## Ag3Te2 (P4mm)
r2SCAN results
formation energy from the elements: 0.0 eV per atom

## Ba2PtGa intermetallic (R3m)
r2SCAN results
formation energy from the elements: -0.7 eV per atom

## Mg2ZrO4 (magnesium zirconium oxide) (C2/m)
WC results
remark: doubtful: it includes the strain energy of another functional's geometry
formation energy from the elements: -3.0 eV per atom

## AgNCO (P21/m)
HSE06+D3(BJ) results
formation energy from the elements: -0.2 eV per atom
expt.: formation enthalpy = -95.4 kJ/mol, or -0.2472 eV/atom (compiled standard thermodynamic table)

## Zn3Cu intermetallic (P6_3/mmc)
PET-MAD-S 1.6 (machine-learned potential) results
formation energy from the elements: -0.1 eV per atom
expt.: Zn3Cu (phase not stated): formation enthalpy = -0.0781 eV/atom (298 K)

## Sr2BiInS5 (strontium bismuth indium sulfide) (Cmc2_1)
SG4 results
formation energy from the elements: -1.2 eV per atom

## Ga4AlN2P3 (R3m)
PET-MAD-S 1.6 (machine-learned potential) results
formation energy from the elements: -0.4 eV per atom

## In3AlN3Sb (P3m1)
PBEsol results
formation energy from the elements: 0.0 eV per atom

## Mg4SnSe5 (Immm)
MS1 results
formation energy from the elements: -1.1 eV per atom

## ordered In0.8Ga0.2P0.4Sb0.6 (R3m)
r²SCAN+D3(BJ)+SOC results
remark: doubtful: it includes the strain energy of another functional's geometry
formation energy from the elements: -0.2 eV per atom

## RuCuGa2 intermetallic (P4/mmm)
PBEsol results
formation energy from the elements: -0.2 eV per atom

## ordered Ba0.5Sr0.5Al2 (Imm2)
LDA results
remark: doubtful: it includes the strain energy of another functional's geometry
formation energy from the elements: -0.3 eV per atom

## Mo3In intermetallic (Pm-3n)
PBEsol results
formation energy from the elements: 0.1 eV per atom

## Cu2CdSiSeSTe2 (P1)
PBEsol results
formation energy from the elements: -0.3 eV per atom

## BaNiBiO6 (barium nickel bismuth oxide) (P312)
PBEsol results
formation energy from the elements: -1.2 eV per atom

## La3Ni2Au2 intermetallic (C2/m)
rev-vdW-DF2 results
remark: doubtful: it includes the strain energy of another functional's geometry
formation energy from the elements: -0.6 eV per atom